Compound	Symmetry	System	Functional	Cell volume per atom [Å^3/atom]	expt.
CuBiS2	Pnma	+1.2% biaxial strain in the (001) plane	PET-OMat-S (machine-learned potential)	22.6	unstrained CuBiS2 (Pnma): volume 21.81 Å³/atom (diffraction)